Calculated properties

Sb12B2O21 (P1)
functional: r²SCAN with independent particles and HSE06's gap
ion-clamped dielectric constant within the independent-particle approximation (IPA): 4.18
Abbe number V_d: 19.0
spread of the absorption onset energy E_onset between polarisations: 0.43 eV
theoretical maximum solar cell efficiency for a film 500 nm thick: 1.0 %
α at λ = 589 nm: 0.00 per μm

NaAgIn5 (#123)
functional: DFT-PBEsol
volumetric mass density: 6.90 g/cm³
D(E_F): 0.36 per eV per atom

Ga2O3 (#60)
functional: DFT (r2SCAN)
G-modulus: 108 GPa
Young's modulus (Y): 281 GPa
expt.: Ga2O3 (β, C2/m): shear modulus = 88 GPa (Voigt average from measured single-crystal stiffnesses), Young's modulus = 261 GPa (single crystal, thin suspended crystal, nanomechanical resonator)

Na4ZnTeO6 (C2)
functional: HSE06 with spin-orbit coupling
CBM spin splitting (HSE06): 0.000 meV
HSE06+SOC band gap: 4.09 eV
VBM spin splitting (HSE06): 11 meV
Rashba spin-orbit coupling parameter at the bottom of the conduction band in HSE06: 0.00 eV Å
HSE06 lowest direct band gap minus fundamental band gap, both including spin–orbit coupling: 0.07 eV
valley splitting energy at the top of the valence band with the HSE06 hybrid functional: 11 meV

LiBa2AgPo4 (#115)
functional: r²SCAN, for the best-conducting or the mean polarisation
energy of the first plasmon for the polarisation of highest conductivity or averaged over polarisations: 1.81 eV

YbCuAs (#194), U: 5, valence: 2
functional: r²SCAN+U, with Yb²⁺ and U = 5 eV
uppermost filled 4f level position calculated with r2SCAN + Hubbard U: -1.4 eV

CsSrPSeS3 (#62)
functional: r²SCAN+rVV10
ΔH_f: -1.36 eV atom⁻¹

PbPtSe (#152)
functional: DFT-PBEsol
ΔH_f: -0.34 eV atom⁻¹

Tl3AsSe3 (#160)
functional: r²SCAN+rVV10
largest principal effective mass of holes: 1.23 m0
separation ΔE between the top valence band and the next lower band at the hole band edge: 0.00 eV
minimum energy separation to the next conduction band for states near the CBM: 0.95 eV
minimum splitting between the top two valence bands near the VBM: 0.00 eV
abs(E_c↑ − E_c↓): 0.00 eV
abs(E_v↑ − E_v↓): 0.00 eV

Hg3SiF6 (#10)
functional: r²SCAN+rVV10
volumetric mass density: 7.34 g/cm³
formation energy with respect to competing phases: -26 meV/atom

LuBr2 (P-3m1)
functional: r²SCAN+rVV10
volumetric mass density: 6.87 g/cm³
formation energy with respect to competing phases: 175 meV/atom
crystal binding energy relative to isolated atoms: 4.17 eV atom⁻¹
D(E_F): 0.51 per eV per atom

Hg4TaCl6 (#12)
functional: r²SCAN+rVV10
atomic volume: 24.8 A^3/atom

KNaPdTe2 (#36)
functional: r²SCAN, of the electrons alone
birefringence Δn: 1.237

Fr2HfCl6 (#225)
functional: DFT (r2SCAN)
ΔH_f: -2.31 eV atom⁻¹

LaPtAlSi (Cmcm)
functional: r²SCAN+rVV10
calculated VBM–CBM gap: 0.00 eV

2H-TaTe2 (P63/mmc)
functional: r²SCAN+rVV10
remark: the magnetic order is undecided
abs(P(E_F)): 0.0 %

LiAg2Al (#225)
functional: DFT (r2SCAN)
calculated VBM–CBM gap: 0.00 eV

BaCu2As2 (#139), wavelength: 633, thickness: 10
functional: r²SCAN, from the optical spectrum
ħω_p (Drude): 4.11 eV

fluorite-type PtAl2 (#225)
functional: r²SCAN+rVV10
volumetric mass density: 8.10 g/cm³
formation energy with respect to competing phases: -19 meV/atom
crystal binding energy relative to isolated atoms: 5.46 eV atom⁻¹
D(E_F): 0.38 per eV per atom
expt.: density = 7.963 g/cm³ (X-ray)

AlIBr4 (C2/c)
functional: rev-vdW-DF2
atomic volume: 32.6 A^3/atom

B2 NiAl (Pm-3m)
functional: phonons alone in PBEsol, at 300 K
electron MFP at room temperature: 18.3 nm

Rb2SnCl6 (#225)
functional: hybrid DFT (HSE06)
calculated smallest direct gap: 3.79 eV
expt.: optical gap = 4.42 eV (powder, diffuse reflectance)

KSb(PO4)2 (#148)
functional: DFT (r2SCAN)
calculated smallest direct gap: 4.23 eV

Ti4NiH5 (#36)
functional: DFT (r2SCAN)
atomic volume: 9.0 A^3/atom

Ga(NH2)F2 (#44)
functional: the Bethe-Salpeter equation (on r²SCAN's bands)
BSE binding energy of the lowest singlet exciton: 1.090 eV
first bright exciton energy above S_1: 0.000 meV
first bright exciton's total oscillator strength: 4.32 per nm³
oscillator strength f of the lowest-energy bright exciton, maximized over light polarization: 13.0 per nm³
ΔE_ST: 258.3 meV

TiSe3 (#59)
functional: r²SCAN+rVV10
atomic volume: 22.0 A^3/atom

Hf2Ta5In (#123)
functional: PBEsol with the coupling to phonons
γ: 38.34 mJ/(mol K²)

CdSiP2 (P-4m2), temperature: 300
functional: Boltzmann equation in PET-MAD (on a structure that the potential relaxed and DFT didn't)
average κ_L at room temperature (MLIP, BTE): 16.90 W/m-K
lattice thermal conductivity along the most conductive direction at room temperature from the Boltzmann transport equation with a machine-learned potential: 19.30 W/m-K
smallest eigenvalue of κ_lat (ML potential, phonon BTE, T = 300 K): 12.2 W/m-K
ratio of κ_L along the most conductive direction to that along the least conductive at room temperature (Boltzmann transport, ML interatomic potential): 1.58
mean phonon thermal conductivity κ_ph at room temperature for isotopically pure material (Boltzmann transport, machine-learned force field): 17.50 W/m-K
mean relative phonon linewidth at room temperature (BTE, machine-learning potential): 1.0 %
expt.: CdSiP2 (chalcopyrite, I-42d): thermal conductivity = 13.6 W/(m K) (single crystal)

Zr3Si2 (#127)
functional: DFT (r2SCAN)
volumetric mass density: 5.85 g/cm³
formation energy with respect to competing phases: -27 meV/atom
crystal binding energy relative to isolated atoms: 6.21 eV atom⁻¹
D(E_F): 0.76 per eV per atom
expt.: density = 5.9 g/cm³ (tetragonal, theoretical density)

GaGeSe (P63mc)
functional: r²SCAN+rVV10
volumetric mass density: 5.10 g/cm³
formation energy with respect to competing phases: 8 meV/atom
crystal binding energy relative to isolated atoms: 3.71 eV atom⁻¹

TlCrGeS4 (#6)
functional: DFT (r2SCAN)
largest principal effective mass of holes: 6.20 m0
separation ΔE between the top valence band and the next lower band at the hole band edge: 0.21 eV
minimum energy separation to the next conduction band for states near the CBM: 0.88 eV
minimum splitting between the top two valence bands near the VBM: 0.05 eV

RhPtSn (#62)
functional: DFT (r2SCAN)
calculated VBM–CBM gap: 0.00 eV